crystal & space group & case & functional & remark & result & lab value \\
\hline
Ga$_{5}$AsSb$_{4}$ & R3m, No. 160 & +1% biaxial strain in the (10-10) plane & GGA-PBEsol & - & average DOS within approximately ±0.2 eV of the Fermi level 0.026 states/eV per atom; energy difference ΔE with respect to the unstrained lattice 1.669 meV per atom; mean in-plane stress (negative in compression) 1.070 GPa & - \\
Hf$_{4}$WC$_{5}$ & R-3m, No. 166 & +1.6% uniaxial strain along [0001] & GGA-PBE & - & average DOS within approximately ±0.2 eV of the Fermi level 0.189 states/eV per atom; energy difference ΔE with respect to the unstrained lattice 4.339 meV per atom; σ (uniaxial, tension positive) 7.458 GPa & - \\
TiWRuAl$_{2}$ & I4mm, No. 107 & - & MACE-MPA-0 (machine-learned potential) & - & E$_{form}$ -0.4 eV per atom & - \\
CdSiNSb & P3m1 & - & DFT-LDA & - & V/N 20 Å³/atom & - \\
BiSbTe$_{2}$ & P3m1, No. 156 & - & MACE-MPA-0+D3(BJ) (machine-learned potential) & without LO-TO splitting & highest Γ-point phonon frequency 168 cm^-1 & - \\
ScAlN$_{2}$ & P3m1, No. 156 & - & r²SCAN & - & lowest optical phonon frequency at Γ (imaginary shown as negative) 212.6 cm^-1; relative permittivity ε$_{r}$ (electronic contribution, averaged over directions) 5.393; long-wavelength refractive index n$_{∞}$ averaged over polarisation directions 2.322; optical anisotropy Δn (n$_{e}$ − n$_{o}$) -0.014 & - \\
CdSn$_{3}$S$_{4}$ & R-3m, No. 166 & - & GGA-PBE & - & cell length a 4.085 angstrom; c-axis length 39.70 angstrom; mass per unit volume 5.181 g/cm3; mean distance to the closest neighbouring atom 2.866 angstrom & - \\
3R-molybdenum disulphide & R3m, No. 160 & - & r²SCAN+rVV10 & - & V/N 18 Å³/atom & volume 17.73 Å³/atom (diffraction) \\
Al4AsPSb2 & Pm & - & GGA-PBE & - & calculated band gap 0.7 eV & - \\
BaYCu$_{2}$O$_{5}$ & P4/mmm, No. 123 & -2.25% biaxial strain in the (001) plane & r²SCAN & - & strain component in the direction normal to (001) 2.284 % & - \\
Ti$_{2}$SiGe & P2$_{1}$/m, No. 11 & - & r²SCAN+D3(BJ) & - & average DOS within approximately ±0.4 eV of the Fermi level 0.417 states/eV per atom & - \\
Ga3AlN4 & C2/m & on the lattice of Sc3AlN4 & GGA-PBEsol & doubtful: the gap is so narrow that the bands may be inverted & reciprocal of the direction-averaged inverse hole effective mass 0.801 m_e & - \\